In experiments on bulk AgAlS2 (I-42d), the band gap is 3.13 eV (single crystal, room-temperature gap). Within LDA, the (010) surface of AgAlS2 (space group Pna21) (15.7 Å film) is found to have a calculated direct gap Eg,dir of 1.961 eV.